LuLaP₂ in P4/mmm was studied in DFT-r2SCAN, where its length of lattice vector a equals 4.124 Å, its c-axis lattice parameter equals 5.814 Å, its mass per unit volume equals 6.312 g/cm³ and its average nearest-neighbor distance ⟨dNN⟩ equals 2.907 Å. Within DFT-r2SCAN, Mn3Co4Ga in P4/mmm is found to have a length of lattice vector a of 4.004 Å, a c-axis lattice parameter of 5.711 Å, a mass per unit volume of 8.528 g/cm³ and an average nearest-neighbor distance ⟨dNN⟩ of 2.448 Å. HgPbTe₂ in C2/m (ordered variant in C2/m) was studied in DFT-PBEsol, where its length of lattice vector a equals 7.585 Å, its unit-cell parameter b equals 13.28 Å, its c-axis lattice parameter equals 7.593 Å, its mass per unit volume equals 9.143 g/cm³, its average nearest-neighbor distance ⟨dNN⟩ equals 3.047 Å and its conventional unit cell angle β equals 109.1 °. Within HSE06+D3, α-KrF2 in I4/mmm (at 2 GPa) is found to have a length of lattice vector a of 4.017 Å, a c-axis lattice parameter of 6.444 Å, a mass per unit volume of 3.889 g/cm³, an average nearest-neighbor distance ⟨dNN⟩ of 1.875 Å, a shortest Kr–neighbor distance in the first coordination shell of 1.875 Å and a maximum distance from Kr to its first-shell neighbors of 1.875 Å. Experimentally, KrF2 (I4/mmm) at ambient pressure has a = 4.179, c = 6.489 Å (single crystal, 148 K, single-crystal X-ray diffraction). Experimentally, KrF2 (tetragonal) at ambient pressure has a density of 3.24 g/cm³ (298 K). Within r²SCAN+D3(BJ), Bi6S2Te7 in C2/m (-1.5% biaxial strain in the (100) plane) is found to have a length of lattice vector a of 21.02 Å, a unit-cell parameter b of 4.247 Å, a c-axis lattice parameter of 14.06 Å, a mass per unit volume of 7.495 g/cm³, an average nearest-neighbor distance ⟨dNN⟩ of 2.946 Å and a shortest Bi–neighbor distance in the first coordination shell of 2.721 Å. Within DFT-r2SCAN, Ta₂HfGe₂ in P4/mbm (uniaxially strained by +1% along [110]) is found to have a length of lattice vector a of 6.975 Å, a c-axis lattice parameter of 3.527 Å, a mass per unit volume of 13.27 g/cm³, an average nearest-neighbor distance ⟨dNN⟩ of 2.646 Å, a shortest Ta–neighbor distance in the first coordination shell of 2.651 Å and a maximum distance from Ta to its first-shell neighbors of 2.741 Å. HgKCl₃ in Pm3̄m was studied in DFT-r2SCAN, where its length of lattice vector a equals 5.269 Å, its mass per unit volume equals 3.929 g/cm³ and its average nearest-neighbor distance ⟨dNN⟩ equals 2.852 Å. Within DFT-r2SCAN, Rb2PdPtO4 in Amm2 (-2.4% biaxial strain in the (100) plane) is found to have a length of lattice vector a of 6.029 Å, a unit-cell parameter b of 4.657 Å, a c-axis lattice parameter of 11.76 Å, a mass per unit volume of 5.396 g/cm³, an average nearest-neighbor distance ⟨dNN⟩ of 2.164 Å and a shortest O–neighbor distance in the first coordination shell of 1.962 Å. MoTa₂Se₄Te₂ in P3m1 was studied in r²SCAN+rVV10, where its length of lattice vector a equals 3.474 Å, its c-axis lattice parameter equals 20.72 Å, its mass per unit volume equals 7.890 g/cm³ and its average nearest-neighbor distance ⟨dNN⟩ equals 2.636 Å. Within DFT-r2SCAN, GeSe2 in Fdd2 (-2.4% biaxial strain in the (100) plane) is found to have a length of lattice vector a of 12.62 Å, a unit-cell parameter b of 23.30 Å, a c-axis lattice parameter of 7.204 Å, a mass per unit volume of 4.339 g/cm³, an average nearest-neighbor distance ⟨dNN⟩ of 2.361 Å and a shortest Se–neighbor distance in the first coordination shell of 2.351 Å. In experiments on unstrained GeSe2 (amorphous), the density is 4.22 g/cm³. AgYBa₂O₄ in P4/mmm (at a pressure of 5 GPa) was studied in DFT-HSE06, where its length of lattice vector a equals 4.242 Å, its c-axis lattice parameter equals 8.454 Å, its mass per unit volume equals 5.844 g/cm³, its average nearest-neighbor distance ⟨dNN⟩ equals 2.240 Å, its shortest O–neighbor distance in the first coordination shell equals 1.973 Å and its maximum distance from O to its first-shell neighbors equals 2.121 Å. LaLuO3 in P3m1 (-1.5% uniaxial strain along [11-20]) was studied in DFT-PBEsol, where its length of lattice vector a equals 3.775 Å, its c-axis lattice parameter equals 5.882 Å, its mass per unit volume equals 8.407 g/cm³, its average nearest-neighbor distance ⟨dNN⟩ equals 2.267 Å, its shortest O–neighbor distance in the first coordination shell equals 2.145 Å and its maximum distance from O to its first-shell neighbors equals 3.122 Å.